First-principles data

compound  symmetry  system  experiment  theory  result
RbSbO2  No. 15  -  -  r2SCAN  energy of formation -1.6 eV/atom
Ti2NbSb  Ama2  -  -  r2SCAN  volume 18 Å³/atom
HfMoP  P-62m  -  -  r2SCAN  share of sunlight that a flat surface absorbs 50 %; plasmonic quality −ε1/ε2 at 450 nm 0.00; reflectance at 450 nm 52 %; contrast of the reflectance between polarisations at 450 nm 10 points
SrLuInTe3  No. 12  -  -  HSE06  net moment 0.0 μB/atom
HfTiO4  No. 15  -  HfTiO4 (columbite-type (alpha-PbO2), disordered cations, Pbcn): bulk modulus = 147 GPa (ceramic, 300 K, high-pressure x-ray diffraction)  r2SCAN  bulk modulus 233 GPa
Zr2Ge2SbTe  No. 99  -  -  r2SCAN  resistivity at 300 K of a square wire 8 nm wide in r2SCAN 52.8 μΩ cm
KHg(CN)2I  No. 63  -  -  HSE06  calculated least direct gap 3.68 eV
BiIBrCl  No. 62  -  -  r2SCAN+D4  volume 37 Å³/atom
Si6XeO12  No. 148  -  -  HSE06  calculated band gap 7.5 eV
Na18PdO8  No. 162  -  -  r2SCAN  net moment 0.0 μB/atom
In2GeSiO6  P312  temperature: 300, carriers: holes, doping: 19  -  r2SCAN's bands with HSE06's correction to the gap (with spin-orbit coupling)  calculated band gap with spin-orbit coupling 3.88 eV
MoSiO4  I41/a  no spin  -  r2SCAN  calculated band gap 0.2 eV